Calculated properties

crystal & space group & expt. & method & result \\
\hline
CdGdCsSe$_3$ & No. 63 & - & r2SCAN0 & formation energy from the elements -1.69 eV per atom \\
AuLa & No. 62 & - & DFT-PBEsol & formation energy from the elements -0.79 eV per atom \\
Mn$_2$BaP$_2$ & No. 139 & - & DFT-r2SCAN & bulk modulus B$_0$ 55 GPa \\
SiB$_6$ & No. 221 & - & vdW-DF2 & bulk modulus B$_0$ 139 GPa \\
perovskite MnNaF$_3$ & - & volume 12.76 Å³/atom (diffraction) & revPBE+D3 & cell volume per atom 13.2 Å3/atom \\
full-Heusler AlVMn$_2$ & - & - & r2SCAN+D4 & cell volume per atom 13.7 Å3/atom \\
cubic Laves phase Al$_2$Gd & - & saturation moment per atom 2.33 μB (C15) & revPBE & magnetic moment 2.47 μB/atom \\
marcasite-type OsAs$_2$ & - & volume 16.82 Å³/atom (diffraction) & OFR2 & cell volume per atom 16.9 Å3/atom \\